Task: estimate the DFT-r2SCAN result for an oxygen self-interstitial ($\mathrm{O_{i}}$) in GdO$_2$Rb [R$\bar{3}$m].
Answer: binding energy of one added O atom -0.37 eV, volume that one added O atom takes up 9.6 Å³ and change of the cell's net moment with one O atom added 0.00 μB

Q: What does RPBE give for GdPt [Pnma] (compare: elements)?
A: The volume in RPBE is 23.62 Å³ per atom, the formation energy in RPBE is -1.214 eV per atom and the largest moment on an atom in RPBE is 6.97 μB.
Measurements on it find a volume of 22.25 Å³/atom (diffraction) and a formation enthalpy of -218.6 kJ/mol (powder, direct synthesis calorimetry).

Q: What does DFT-r2SCAN give for NiScY [P$\bar{6}$2m] (species: H2)?
A: The energy given off on taking up H2 is 2.40 eV per molecule and the mass that the first step takes up as H2 is 1.05 %.

Task: estimate the a learned potential, on slabs that it relaxed and DFT didn't result for LaRhSi [P213].
Answer: mean surface energy of the equilibrium shape, from slabs that a learned potential relaxed and DFT didn't 1.59 J/m², share of the equilibrium shape on its main form of face, from slabs that a learned potential relaxed and DFT didn't 34 %, flatness of the equilibrium shape, from slabs that a learned potential relaxed and DFT didn't 1, elongation of the equilibrium shape, from slabs that a learned potential relaxed and DFT didn't 1 and sphericity of the equilibrium shape, from slabs that a learned potential relaxed and DFT didn't 0.98

Q: What does PBEsol interface lineup with HSE06 bulk band edges including spin-orbit coupling give for the Sc$_3$Si$_5$ contact to 3 × 10²⁰ cm⁻³ doped Si with Ca first and 3/3 B in atomic plane 2?
A: The electron barrier is 0.838 eV.

Q: What does DFT-r2SCAN give for Ca$_2$Cu [I4/mmm]?
A: The net magnetic moment is 0.00 μB per atom.

Task: estimate the r²SCAN+rVV10 result for CsBaSb [Pnma].
Answer: density 4.59 g/cm³, energy above competing phases -42 meV/atom and cohesive energy 2.95 eV/atom

Task: estimate the VASP (PBEsol with hybrid band edges) result for WS$_2$ with 10^19 tantalum dopant atoms per cubic centimetre, synthesized at 900 °C with the anion share set to 0.6.
Answer: log10 of the holes per cm³ 17.64, acceptor level 0.203 eV and supersaturation -0.799 eV

Task: estimate the DFT-r2SCAN result for TaCo2Ni [P4/mmm].
Answer: formation energy -0.17 eV per atom

Q: What does DFT-r2SCAN give for Ir$_2$KSi$_2$ [I4/mmm]?
A: The density is 8.60 g/cm³, the cohesive energy is 5.44 eV/atom and the states at Fermi level is 0.40 per eV per atom.

Task: estimate the r²SCAN+rVV10 result for Ba$_{13}$Pd$_2$Pt$_5$ (100) [C2/m].
Answer: surface energy 0.34 J/m²

Task: estimate the r²SCAN+rVV10 result for MgO$_2$Zn [R$\bar{3}$m].
Answer: density 5.36 g/cm³, energy above competing phases 38 meV/atom and cohesive energy 4.61 eV/atom

Q: What does DFT-PBE give for BeOs$_2$ [I4/mcm]?
A: The volume is 12.0 Å³ per atom.

Q: What does DFT-HSE06 give for SrB4O7 [Pmn21]?
A: The theoretical band gap is 9.22 eV.
In experiments on it, the optical gap is 10.33 eV (orthorhombic Pmn21, optical absorption edge).

Task: estimate the DFT-r2SCAN result for NaYSi2N4 [I-4].
Answer: density 4.02 g/cm³, energy above competing phases 61 meV/atom and cohesive energy 5.55 eV/atom

Task: estimate the DFT-r2SCAN result for K2Cu9S6 [Pm].
Answer: volume 18.9 Å³ per atom

Task: estimate the r²SCAN+rVV10 result for Al$_5$Ga$_3$ [Im$\bar{3}$m].
Answer: formation energy 0.07 eV per atom

Task: estimate the DFT-r2SCAN result for Ga$_2$IrRh [Fm$\bar{3}$m].
Answer: net magnetic moment 0.00 μB per atom

Task: estimate the DFT code (PBEsol) result for MoS2: monolayer MoS2 with 2 Ni and 1 Re added, and 1 Mo and 1 S removed, structure d6e8f0.
Answer: energy from the start -0.33 eV

Task: estimate the DFT-r2SCAN result for Ac2ScSiAs [P4/nmm].
Answer: volume 30.6 Å³ per atom

Task: estimate the r²SCAN+rVV10 result for GaO$_4$V [Cmcm].
Answer: energy above competing phases -21 meV/atom

Q: What does r²SCAN, with faces that a learned potential relaxed and DFT didn't give for CuLiNb$_2$S$_4$ [R$\bar{3}$m] (face: (0 0 1))?
A: The formation energy of a 5 nm particle, from slabs that a learned potential relaxed and DFT didn't is -1.035 eV per atom.

Q: What does VASP (PBEsol with hybrid band edges) give for ZnO grown in a hydrogen ambient (10^0 bar, 900 °C, anion share 0.85) with Li at a doping level of 10^15.6 cm⁻³ and given a post-growth anneal at 700 °C (remark: hydrogen from H2 or its compound with the anion, whichever gives it the lower chemical potential)?
A: The acceptor level is 0.400 eV.

Q: What does DFT-r2SCAN give for orthorhombic Au$_2$Pb (102)?
A: The surface energy is 0.64 J/m².